DFT results

When monoclinic Cd4SbB3O10 (Cm) is calculated with SCAN, the calculated E_gap is 2.03 eV.

When tetragonal antimony sesquioxide (Sb2O3) (P-42_1c) is calculated with HSE06@PBE, the calculated E_gap is 2.79 eV. As measured, Sb2O3 (Fd-3m) has an optical gap of 4.0 eV (roughly, for indirect transitions, at an unstated temperature, by optical measurements).